Calculated properties

- CaTlO6Cl [P312]: DFT-r2SCAN calculated lowest direct bandgap 1.431 eV
- InGa5Te3Se3 [Cm]: r2SCAN+D3(BJ)+SOC (remark: doubtful: it includes the strain energy of another functional's geometry) formation energy -0.5 eV/atom
- CaTe3 [Aea2]: DFT-PBEsol formation energy -0.7 eV/atom
- Hf3CO2 [Immm], -2% biaxial strain parallel to (001): CHGNet 0.3.0 (machine-learned potential) (remark: without LO-TO splitting) ω_max(Γ) 603 cm^-1
- Fe6AlGaSi4 [I4/mmm]: PET-OMat-S (machine-learned potential) compression modulus 211 GPa
- AgAlSiTe4 [I-4]: DD-RSH-CAM calculated electronic band gap 2.0 eV
- BaIn2TeSe3 [C2], -1% biaxial strain parallel to (100): rev-vdW-DF2 strain energy 0.998 meV atom⁻¹, mean in-plane stress (negative in compression) -0.481 GPa
- Ti4RuIrSi4 [C2/m]: DFT-r2SCAN formation energy -0.8 eV/atom
- BeHg2Te3 [Cmc21]: DFT-r2SCAN orientationally averaged effective hole mass (harmonic average) 0.173 mₑ
- Mg2CdZnTe4 [P-4m2], +2% biaxial strain in the (110) plane: DFT-r2SCAN lowest zone-centre optic mode frequency (negative when imaginary) 34.57 cm^-1, average high-frequency dielectric constant 6.185, long-wavelength index of refraction (isotropic average) 2.487
- K3H2F [I4/mmm]: GW (G0W0@r2SCAN) calculated electronic band gap 7.1 eV
- BeNa2SnS4 [I-4]: DFT-PBEsol low-frequency dielectric constant 9
- Ga3PSb2 [P3m1], in the unit cell of Ga3PAs2: SCAN average DOS within approximately ±0.2 eV of the Fermi level 0.027 states/eV per atom
- NaSrHgBi [F-43m]: DFT (LDA) (remark: without LO-TO splitting) ω_max(Γ) 143 cm^-1
- Cd3MgSSe3 [Pm]: HISS calculated electronic band gap 2.4 eV
- molybdenum phosphide [P-6m2]: MS1 cell volume per atom 14 A^3/atom [measured: volume 14.35 Å³/atom (diffraction)]